First-principles data

PBE gives a sheet of MoSnS4 a work function φ of 5.8 eV.
PBE+D3(BJ) gives a sheet of InGaSSe a frequency of the lowest Γ-point optical mode (negative values denote imaginary frequencies) of 48.84 cm^-1.
PBEsol predicts that Ti3Ta3Al2C4 (P-3m1) ((11-20)-plane biaxial strain: +1.6%) has a density of states within about 0.4 eV of the Fermi energy of 0.302 states/eV per atom.
PBEsol predicts that HfZrN2 (Pmmn) ((001)-plane biaxial strain: +2%) (remark: doubtful) has a density of states within about 0.2 eV of the Fermi energy of 0.282 states/eV per atom.
LDA predicts that LaYAl2O6 (Imm2) (remark: doubtful: it includes the strain energy of another functional's geometry) has a formation energy per atom of -3.7 eV/atom.
r2SCAN predicts that orthorhombic ZnGeN2 (Pna21) ((001)-plane biaxial strain: +1%) has a calculated minimum direct band gap of 2.051 eV. When unstrained ZnGeN2 (orthorhombic, Pna21) is measured, the band gap is 3.3 eV (direct).
PBEsol predicts that HfGeO4 (P-4m2) (remark: doubtful: it includes the strain energy of another functional's geometry) has a formation energy per atom of -2.4 eV/atom.
PBEsol predicts that MgIn2HfO6 (P-3m1) ([11-20] axis strained by +2.25%, remaining dimensions unchanged) has a calculated minimum direct band gap of 1.409 eV.
PBE gives B2 TiRu (Pm-3m) ((001)-plane biaxial strain: -2.4%) a density of states within about 0.2 eV of the Fermi energy of 0.265 states/eV per atom, a Fermi-surface average of v_F of 7.107 10⁵ m/s, an energy relative to the unstrained structure of 26.59 meV/atom and an average in-plane normal stress (+ tensile, − compressive) of -12.06 GPa.
PBE gives Co3Al (P-3m1) (-1% strain applied along the [11-20] axis) a net magnetization of 0.0 μ_B/atom.
MACE-MPA-0 (machine-learned potential) gives Pd3Co3Si2Ge (Pm) a volume per atom of 13 Å^3/atom.
PBE gives ZnIn2GeO6 (P-6m2) an isotropic shear modulus μ (Hill approximation) of 40.13 GPa, a Young's modulus (Voigt–Reuss–Hill average) of 108.7 GPa, an elastic stiffness coefficient c11 of 207.6 GPa, an elastic stiffness coefficient c12 of 144.0 GPa, an elastic stiffness coefficient c13 of 95.27 GPa and an elastic stiffness coefficient c33 of 120.8 GPa.
PBEsol gives LiAgCl2 (R-3m) (-0.8% strain applied along the [1-100] axis) a volume per atom of 18 Å^3/atom.
PBE+U predicts that K6Mn7O14 (R-3) has a formation energy per atom of -1.9 eV/atom.
Buckingham (force field) gives TiO2 (Pnma) ((001)-plane biaxial strain: -1.5%) (remark: doubtful: it relaxed to a cell whose proportions differ from the given one's by over 8%) a volume per atom of 17 Å^3/atom. When unstrained TiO2 (P42/mnm) is measured, the volume is 10.38 Å³/atom (diffraction).
PBE gives TiTaRu2 (Pmma) a formation energy per atom of -0.5 eV/atom.